Calculations on a (11-20) slab of SrAu3 in #166 (film 4.7 angstroms in thickness) with r2SCAN+SOC (remark: doubtful: it includes the strain energy of another functional's geometry) yield a surface energy per unit area of 0.8 J m⁻².

With r2SCAN+SOC, we obtain for La2CuSn6 in Amm2 an enthalpy of formation of -0.5 eV per atom.

With HSE06+D3(BJ), we obtain for V(I) (q = 0) in AuI in #12 (I-rich environment, 32 atoms per supercell) (remark: doubtful: it includes the strain energy of another functional's geometry) an E_form of 3.1 eV.

With HSE06, we obtain for Th(i) (q = 0) in ThS2 in #225 (S-rich environment, 48 atoms per supercell) (remark: doubtful: it includes the strain energy of another functional's geometry) an E_form of 6.1 eV.

Calculations on BeCdSe2 in #33 with TASK yield an electron effective mass of 0.23 m_0.

With r²SCAN, we obtain for Hg(Zn) in Ir3Zn2 in #166 (1 of 14 replaced) a N(E) within ~0.4 eV of EF of 0.666 states/eV per atom.

Calculations on La3NiInS7 in P63 with r²SCAN yield a net spin magnetic moment per cell of 4 μB and a maximum local spin moment of 1.425 μB.

Measurements on VRu2Ga (Fm-3m) find a = 5.989 Å. With r²SCAN, we obtain for L21 VRu2Ga an a of 5.973 Å.

With r²SCAN, we obtain for a (10-11) slab of Yb5Si3 in #193 (film 9.5 angstroms in thickness) a ⟨dNN⟩ of 2.828 Å, a film thickness t from the outermost nuclear positions of 8.482 Å and a closest atom–atom distance of 2.634 Å.

Calculations on Fe(Mn) in MnNi2Zn in #123 (1 of 8 replaced) with PBEsol+DMFT yield a largest screened d-shell local moment in the paramagnetic phase of 3.498 μB and a highest instantaneous on-site magnetic moment of the d electrons of 3.641 μB.

Calculations on Ca2Pd9Sb4 in #164 with HSEsol yield a N(E) within ~0.4 eV of EF of 0.348 states/eV per atom.

Calculations on a 2D sheet of AgC2S2O6F6 in #2 (layer count 2) with LDA yield a N(E) within ~0.2 eV of EF of 0.129 states/eV per atom.

Calculations on Ag2CdSiTe4 in #121 with MACE-MPA-0+D3(BJ) (machine-learned potential) yield an enthalpy of formation of -0.1 eV per atom.

With LDA, we obtain for a 2D sheet of CrPS3Te in #12 (thickness 1 layer) an electron effective mass of 0.62 m_0.

With r2SCAN+D3(BJ)-ATM+SOC, we obtain for a (10-10) slab of V6Au in #148 (film 12.9 angstroms in thickness) a calculated E_gap of 0.0 eV.

Calculations on AgAu8Cu6 in R-3 with PET-MAD-S 1.6 (machine-learned potential) yield a bulk modulus K of 114 GPa.